Calculated properties

formula  symmetry  case  expt.  functional  remark  calculated band gap [eV]
SrTi3O7  #11  +2% uniaxial strain parallel to [100]  -  GW (G0W0@HSE06)  -  4.71
WSSe  #6  -  WSSe (P3m1): optical gap 1.89 eV (film, 1 layer, 4 K, reflectance contrast and photoluminescence)  HSE06 hybrid DFT  -  1.41
SbSe2  #12  -  -  HSE06+D3  -  1.29
4BS (Pb5SO8)  -  (001) plane strained biaxially by -2%  -  mTASK  -  3.85
Ta4MoSSe9  R3m  -  -  DFT-LDA  -  0.00
ordered LaTe0.5S0.5  #166  -  -  HISS  -  0.00
SnNb2O6 (tin niobate)  #15  (001) plane strained biaxially by +3%  unstrained SnNb2O6 (C2/c): band gap 2.3 eV  PBE0  -  3.33
Hf3ZrPd4Ge4  #8  -  -  GGA-PBEsol  -  0.00
Ba3Cu6SiGe2  #12  C2/m ordering, 56% unlike pairs  -  HSE06 hybrid DFT  -  0.00
NiVSb2  P63/mmc  -  -  SCAN  -  0.00
MgTiCl6  #147  -  -  GGA-PBEsol  -  1.83
RuN3O3Br  #186  -  -  GGA-PBEsol  -  1.07
In2CuMnS4  #38  -  -  TASK  -  0.00
Si (silicon)  #12  -  Si (Fd-3m): band gap 1.11 eV (300 K)  HSE06 hybrid DFT  -  0.82
Hf2TiSiO8  P2/m  at 6 GPa  -  r2SCAN meta-GGA  -  2.60
TaCuSi  #194  -  -  HSE12s  -  0.00
Ag7Ge  Fm-3m  +1% biaxial strain in the (001) plane  -  HSE06 hybrid DFT  -  0.00
Cu3AsS3Se  #8  (010) plane strained biaxially by -1.5%  -  HSE06 hybrid DFT  doubtful  0.54
β-tellurium trioxide  -  under +6.75% shear between [1-100] and [11-20]  unstrained TeO3 (VF3-type rhombohedral (phase I, beta-TeO3), R-3c): band gap 3.25 eV (powder)  TPSSh  -  2.38
Cr2OTeCl2  #59  at a pressure of 1 GPa  -  HSE12  -  0.00
Pb4SnS5  #166  under +2.25% shear between [11-20] and [1-100]  unstrained Pb0.8Sn0.2S (alloy, Pnma): band gap 1.22 eV (295 K, diffuse reflectance)  HSE06 hybrid DFT  -  0.48
V3CoN2  P63/mmc  on the lattice of V3ZnN2  -  PBEsol+DMFT  -  0.00
Tl5AuO2Se  #123  keeping the Cs5AuO2Se lattice  -  r2SCAN meta-GGA  -  0.23
Sn2VS3Te3  #156  -  -  rev-vdW-DF2  -  0.00